At the PET-MAD-S 1.6 (machine-learned potential) level, rhombohedral AlY3N4 [R-3m] shows a volume of 13 Å³/atom. At the r²SCAN+D4 level, hexagonal radium oxide (RaO) [P6_3/mmc] shows a volume of 22 Å³/atom. According to GGA-PBEsol, tetragonal PdMoZr4 [P4/mmm] has a volume of 19 Å³/atom. According to PET-OMAD-S (machine-learned potential), trigonal ordered Ba0.5Ca0.5CuAg [P-3m1] has a volume of 23 Å³/atom. According to r²SCAN, gamma-TiAl [P4/mmm] has a volume of 16 Å³/atom. According to GGA-PBEsol, GaBP2 [P3m1] (+2.4% biaxial strain in the (10-10) plane) has a volume of 16 Å³/atom. According to HSEsol+SOC, trigonal In4N3Sb [P3m1] has a volume of 19 Å³/atom. At the BLYP level, rhombohedral Ga2B2P3Sb [R3m] shows a volume of 19 Å³/atom. According to r²SCAN+SOC, tetragonal Nb2BaNaO6 [P4/mmm] has a volume of 13 Å³/atom. At the r²SCAN level, trigonal Sc3Te2Se [P-3m1] shows a volume of 24 Å³/atom. According to vdW-DF-cx, tetragonal Zn2IrMg [P4/mmm] has a volume of 14 Å³/atom. At the HISS level, rhombohedral thallium bismuth selenide (TlBiSe2) [R3m] shows a volume of 30 Å³/atom. At the r²SCAN-L level, Ti3Mo3Ge2Si [P-62m] shows a volume of 16 Å³/atom. At the MACE-MPA-0+D3(BJ) (machine-learned potential) level, zinc blende magnesium selenide [F-43m] shows a volume of 26 Å³/atom. Measurements on CO2 (Pa-3) find a volume of 14.82 Å³/atom (150 K, diffraction). According to PET-OMAD-S (machine-learned potential), CO2 [C2221] has a volume of 8 Å³/atom. At the r²SCAN+D3(BJ) level, InBiS [C2/m] shows a volume of 30 Å³/atom. Measurements on unstrained BaFeO3 (R3m) find a volume of 13.08 Å³/atom (293 K, diffraction). According to PET-OMat-S (machine-learned potential), cubic BaFeO3 [Pm-3m] (-1.2% biaxial strain in the (111) plane) has a volume of 13 Å³/atom. According to r²SCAN, rhombohedral NiInF6 [R-3] (+1.5% uniaxial strain along [0001]) has a volume of 13 Å³/atom. At the GFN1-xTB (tight binding) level, monoclinic MoTiS4 [Pm] (remark: doubtful: it relaxed to a cell whose proportions differ from the given one's by over 8%) shows a volume of 17 Å³/atom. When Ir2CaB2 (Fddd) is measured, the volume is 14.59 Å³/atom (diffraction). According to r²SCAN+SOC, orthorhombic Ir2CaB2 [Fddd] has a volume of 15 Å³/atom. According to GGA-PBEsol, orthorhombic GaLa5 [Cmmm] (remark: doubtful: it relaxed to a cell whose proportions differ from the given one's by over 8%) has a volume of 30 Å³/atom. According to PET-OMat-S (machine-learned potential), tetragonal Ga2V2Y [I4/mmm] (at 15 GPa) has a volume of 16 Å³/atom. At the PET-MAD-S 1.6 (machine-learned potential) level, trigonal ordered Mg0.25Cd0.75S0.75Se0.25 [P3m1] (at 2 GPa) shows a volume of 25 Å³/atom. According to LDA+U, rhombohedral TiIn2CaO6 [R3] has a volume of 12 Å³/atom.